Calculated properties

- tetragonal Al2O6TiY (P4/mmm, No. 123), at 20 GPa: WC calculated electronic band gap 0.00 eV
- Ba3TaTi2O9 (P4/mmm), +3.38% shear strain between [100] and [001]: DFT-PBE calculated electronic band gap 0.00 eV
- Au2C3I (R-3m), on the lattice of Au2O3I: DFT-PBEsol calculated electronic band gap 0.00 eV
- triclinic CoO2Zn (P1, No. 1): CHGNet 0.3.0 (machine-learned potential) elastic-constant Debye temperature TD 312.9 K
- NbP (I41md), -3% biaxial strain in the (001) plane: DFT-PBE calculated electronic band gap 0.00 eV [experimental value: unstrained NbP (non-centrosymmetric tetragonal, I41md): band gap 0 eV (metallic, no gap)]
- Sr2BiNbO6 (I4/m), at 5 GPa: DFT-PBEsol a 5.761 Å, length of lattice vector c 8.495 Å, density 6.751 g/cm3, avg. NN distance rNN 2.118 Å, shortest Sr nearest-neighbour distance 2.551 Å, maximum first-shell bond length around strontium 2.551 Å
- CdSiSe2 (P-6m2): DFT (LDA) lowest optical-branch frequency at the BZ center (negative for an imaginary mode) 34.47 cm-1
- orthorhombic As2GaIn2P (Imm2, No. 44), +1.5% biaxial strain in the (100) plane: vdW-DF-C09 calculated electronic band gap 0.00 eV
- trigonal Bi4SnTe7 (P-3m1, No. 164), +3.6% biaxial strain in the (0001) plane, other dimensions held: HSE06@PBE (remark: doubtful: the step to a band edge, which was taken from another method's bands, may not hold here) calculated direct band gap 0.516 eV
- orthorhombic HfO8Zr3 (Pmm2, No. 25), -3% biaxial strain in the (001) plane: DFT-PBEsol volume 10.5 Å^3/atom
- GeFe2O4 (Fd-3m), no spin: DFT-PBE (remark: doubtful) DOS within ~0.4 eV of EF 0.899 states/eV per atom
- trigonal BC2Hf2Zr (P3m1, No. 156): DFT-PBE a 3.317 Å, length of lattice vector c 8.314 Å, density 10.13 g/cm3, avg. NN distance rNN 2.342 Å, shortest C nearest-neighbour distance 2.313 Å, maximum first-shell bond length around carbon 2.342 Å
- MgO (F-43m): GW (G₀W₀@PBE) calculated electronic band gap 6.00 eV [experimental value: MgO (magnesia, Fm-3m): band gap 7.8 eV]
- GaInSe2, freestanding sheet: DFT (LDA) (remark: doubtful) EA 4.54 eV
- tetragonal Ga4InP5 (I-4, No. 82): DFT-PBEsol hole effective mass (harmonic mean over directions) 0.194 m0, VRH shear modulus G 47.94 GPa, Young's modulus (Voigt–Reuss–Hill average) 120.0 GPa, elastic constant C11 134.5 GPa, elastic constant C12 47.96 GPa
- rhombohedral Co3RuSi4 (R3, No. 146), -0.5% uniaxial strain along [1-100]: SevenNet-0 (machine-learned potential) volume 11.4 Å^3/atom
- trigonal CdIMgP (P3m1, No. 156), +1% biaxial strain in the (0001) plane, other dimensions held: PBEsol+D3(BJ) lowest optical-branch frequency at the BZ center (negative for an imaginary mode) 31.64 cm-1
- cubic BiPtY (F-43m, No. 216): DFT-PBE (remark: without LO-TO splitting) highest-frequency Γ mode without LO–TO splitting 154 cm-1
- tetragonal Cu2S4SnZn (I-4, No. 82), -2.25% uniaxial strain along [001]: DFT-PBE energy relative to the unstrained structure 1.625 meV/atom, σ_uniaxial (tensile > 0) -1.086 GPa
- hexagonal MoReS4 (P-6m2, No. 187): r2SCAN+rVV10 D(EF) 0.869 states/eV per atom
- monoclinic Mg4Se3Te (Cm, No. 8): HSEsol calculated direct band gap 2.836 eV
- tetragonal Ga2PSb (P-4m2, No. 115): MACE-MPA-0 (machine-learned potential) VRH shear modulus G 32.19 GPa, Young's modulus (Voigt–Reuss–Hill average) 81.98 GPa, elastic constant C11 103.5 GPa, elastic constant C12 27.24 GPa, elastic constant C13 48.16 GPa, elastic constant C33 89.24 GPa
- rhombohedral Al2C3Zr5 (R-3m, No. 166): PET-MAD-S 1.6 (machine-learned potential) lowest optical-branch frequency at the BZ center (negative for an imaginary mode) 59.72 cm-1
- Ba3PbTa2O9 (P-3m1): MACE-MPA-0 (machine-learned potential) incompressibility 110 GPa